Task: estimate the LDA result for CuLiSiS₃ [#1] (superlattice with 2/2 periodicity) (remark: doubtful).
Answer: mean electron mass 0.77 m_e

Task: estimate the HSE12s result for Eu₄As₂O [#139].
Answer: volume 27.0 Å³/atom
Measurements on it find a volume of 26.57 Å³/atom (diffraction).